Q: What does rev-vdW-DF2 give for K2(NH3)H2 (space group #8)?
A: The formation energy per atom is -0.27 eV atom⁻¹.

Q: What does r2SCAN meta-GGA give for MgRuB (space group P6222)?
A: The formation energy per atom is -0.18 eV atom⁻¹.

Q: What does r2SCAN meta-GGA give for TlCa2Nb3O10 (space group #14)?
A: The formation energy per atom is -2.92 eV atom⁻¹.

Task: estimate the r2SCAN+rVV10 result for K4Pt3 (space group #166).
Answer: formation energy per atom 0.07 eV atom⁻¹

Q: What does r2SCAN meta-GGA give for Nb5GaB2 (space group #140)?
A: The formation energy per atom is -0.57 eV atom⁻¹.

Task: estimate the r2SCAN meta-GGA result for LaAuOF2 (space group #62).
Answer: formation energy per atom -2.83 eV atom⁻¹

Task: estimate the r2SCAN meta-GGA result for ErRe2SiC (space group #63).
Answer: formation energy per atom -0.54 eV atom⁻¹

Task: estimate the r2SCAN meta-GGA result for Hf2PS2 (space group #164).
Answer: formation energy per atom -1.62 eV atom⁻¹

Q: What does r2SCAN meta-GGA give for Rb2HgTe2 (space group Ibam)?
A: The formation energy per atom is -0.92 eV atom⁻¹.

Task: estimate the r2SCAN meta-GGA result for ZrGaAlSi (space group #139).
Answer: formation energy per atom -0.42 eV atom⁻¹

Q: What does r2SCAN meta-GGA give for Th2RhAu (space group #187)?
A: The formation energy per atom is -0.70 eV atom⁻¹.

Q: What does r2SCAN meta-GGA give for Zr2ZnH2 (space group #139)?
A: The formation energy per atom is -0.48 eV atom⁻¹.

Q: What does r2SCAN+rVV10 give for Chevrel phase HoMo6Se8?
A: The formation energy per atom is -0.84 eV atom⁻¹.

Task: estimate the r2SCAN meta-GGA result for LaCuGe3 (space group I4mm).
Answer: formation energy per atom -0.44 eV atom⁻¹

Q: What does r2SCAN+rVV10 give for MgSnSb2 (space group #115)?
A: The formation energy per atom is -0.17 eV atom⁻¹.

Q: What does r2SCAN meta-GGA give for molybdenum(III) fluoride (MoF3) (space group #167)?
A: The formation energy per atom is -2.59 eV atom⁻¹.

Q: What does r2SCAN+rVV10 give for Sn4As3I (space group #221)?
A: The formation energy per atom is 0.06 eV atom⁻¹.

Task: estimate the HSE06 hybrid DFT result for SrCuSeF (space group #129).
Answer: formation energy per atom -2.23 eV atom⁻¹

Measurements on YMg (Pm-3m) find a formation enthalpy of -25.2 kJ/mol, or -0.1306 eV/atom (powder).
Q: What does r2SCAN meta-GGA give for B2 YMg?
A: The formation energy per atom is -0.11 eV atom⁻¹.

Task: estimate the HSE06+D3 result for Cs6OSe2 (space group #164).
Answer: formation energy per atom -1.24 eV atom⁻¹

Measurements on AgBr (Fm-3m) find a formation enthalpy of -100.37 kJ/mol (298 K).
Task: estimate the r2SCAN meta-GGA result for AgBr (space group Cmcm).
Answer: formation energy per atom -0.41 eV atom⁻¹

As measured, PbV2O6 (Pnma) has a formation enthalpy of -1842 kJ/mol (room-temperature solution calorimetry).
Q: What does r2SCAN+rVV10 give for lead(II) metavanadate (PbV2O6) (space group #147)?
A: The formation energy per atom is -2.34 eV atom⁻¹.

Task: estimate the r2SCAN meta-GGA result for LiGaCl4 (space group I-4).
Answer: formation energy per atom -1.61 eV atom⁻¹

Q: What does r2SCAN+rVV10 give for K2SnTe2 (space group #71)?
A: The formation energy per atom is -0.72 eV atom⁻¹.